First-principles data

RbNaMg2As2 in P4mm by r2SCAN meta-GGA => calculated band gap 1.3 eV
rhombohedral BaBiO3 in R-3 by HSE06 hybrid DFT => calculated band gap 1.0 eV
GaAlS2Se in Cm, (100) plane strained biaxially by -0.5% by QSGW => calculated band gap 3.9 eV
Mg2Cd2SSe3 in P3m1, (11-20) plane strained biaxially by -1% by DFT (PBEsol) => calculated band gap 1.2 eV
Ti4RuPd in P4/mmm by HSE06 hybrid DFT => calculated band gap 0.0 eV
Mg2GeO4 in Fd-3m, (001) plane strained biaxially by +2% by LDA (VWN) => calculated band gap 3.1 eV; vs experiment: Mg2GeO4 (spinel, Fd-3m): optical gap = 5.1 eV (film, spectroscopic ellipsometry)
scheelite-type YVO4 in I41/a by GLLB-SC => calculated band gap 4.6 eV; vs experiment: YVO4 (I41/amd): optical gap = 3.78 eV (at an unstated temperature, by optical absorption, on a single crystal)
GaClBr2 in P1 by SOGGA11 => calculated band gap 3.2 eV
K2TlGaSe6 in Cm by HSE06 hybrid DFT => calculated band gap 0.7 eV
ZrAuGe in P-6m2 by HSE06 hybrid DFT => calculated band gap 0.0 eV
Mg2CuGaSe4 in I-42m by WC => calculated band gap 0.8 eV
HfAuCd2 in F-43m by HSE06 hybrid DFT => calculated band gap 0.0 eV
Fr2K2OCl2 in I4/mmm by rSCAN => calculated band gap 1.4 eV
MnPbSeTe in P4mm by optB88-vdW (remark: not the ground state) => calculated band gap 0.0 eV
In2GaBSbP3 in Pmm2 by optB88-vdW => calculated band gap 0.2 eV
chalcopyrite AgInTe2, uniaxial strain ε = +0.75% along [110] by r2SCAN meta-GGA => calculated band gap 0.5 eV; vs experiment: unstrained AgInTe2 (I-42d): band gap = 1.0 eV (approximate)